Compound, Symmetry, System, Method, Volume [Å³/atom], lab value
TiN, P6₃/mmc, NSP calculation, r2SCAN, 9.6, TiN (Fm-3m): volume = 9.49 Å³/atom (diffraction)